{"formula": "rock-salt SrSe", "sg": "No. 225", "xc": "PBEsol", "electron band mass [m₀]": 0.37}
{"formula": "SiO₂", "sg": "No. 9", "case": "-4.5% uniaxial strain along [100]", "xc": "PBEsol", "calculated band gap Eg [eV]": 5.56, "lab value": "unstrained SiO2 (amorphous, fused silica): band gap 8.9 eV"}
{"formula": "orthorhombic MgGeN2", "sg": "Pna21", "case": "-1.5% uniaxial strain along [001]", "xc": "PBEsol", "atomic volume [Å³/atom]": 11.7}
{"formula": "W₂CrCN₂", "sg": "No. 38", "case": "+1% uniaxial strain along [100]", "xc": "PBEsol", "longest C bond length in the first coordination shell [angstrom]": 2.167, "mean strain normal to the load axis [%]": -0.194}
{"formula": "TaAs", "sg": "P63/mmc", "xc": "r2SCAN+rVV10", "remark": "doubtful: it includes the strain energy of another functional's geometry", "ΔEf [eV/atom]": -0.53}
{"formula": "InScAl2S6", "sg": "Cm", "xc": "PBEsol", "ΔEf [eV/atom]": -1.13}
{"formula": "SiC", "sg": "No. 51", "xc": "PET-OMat-S (machine-learned potential)", "atomic volume [Å³/atom]": 10.8, "lab value": "SiC (24-layer polytype, R3m): volume 10.37 Å³/atom (diffraction)"}
{"formula": "CrIrO₄", "sg": "No. 65", "xc": "SCAN", "remark": "not the ground state", "net magnetic moment μ [μB/atom]": 0.00}
{"formula": "Ni₃Pt", "sg": "No. 47", "xc": "SCAN", "near-Fermi-level density of states (DOS, window half-width ≈ 0.2 eV) [states/eV per atom]": 1.171, "mean magnitude of the group velocity on the Fermi surface [10⁵ m/s]": 2.790, "DOS spin polarization near EF [%]": -71.94, "highest spin magnetic moment among all atomic sites [μ_B]": 0.891}
{"formula": "WHf₃O₈", "sg": "No. 47", "case": "+2% biaxial strain in the (001) plane", "xc": "PBEsol", "atomic volume [Å³/atom]": 10.6}
{"formula": "ordered Hf₀.₅Ti₀.₅O₂", "sg": "No. 7", "case": "+1.2% uniaxial strain along [010]", "xc": "PBE", "atomic volume [Å³/atom]": 11.1}
{"formula": "PdTe₂", "sg": "No. 164", "case": "+3.6% biaxial strain in the (0001) plane", "xc": "PBE", "atomic volume [Å³/atom]": 26.9, "lab value": "unstrained PdTe2 (P-3m1): volume 23.90 Å³/atom (113 K, diffraction)"}
{"formula": "GaIn₂AlO₆", "sg": "No. 146", "case": "on the lattice of ScIn2GaO6", "xc": "PBE", "mean NN distance [angstrom]": 2.001, "average of the 6 shortest interatomic distances from the Al site [angstrom]": 2.030}
{"formula": "W2V2S5Te3", "sg": "Cm", "xc": "PBE+D3(BJ)", "atomic volume [Å³/atom]": 19.3}
{"formula": "AgInSSe", "sg": "P3m1", "xc": "PBE+D3(BJ)", "atomic volume [Å³/atom]": 26.3}
{"formula": "chalcopyrite InAgSe₂", "sg": "No. 122", "xc": "PBEsol", "volumetric mass density [g/cm³]": 5.802, "mean NN distance [angstrom]": 2.606, "a [angstrom]": 6.061, "unit cell dimension c [angstrom]": 11.86, "average of the 4 shortest interatomic distances from the Ag site [angstrom]": 2.606, "lab value": "density 5.81 g/cm³ (chalcopyrite, X-ray), a = 6.102, c = 11.69 Å (chalcopyrite, 298 K)"}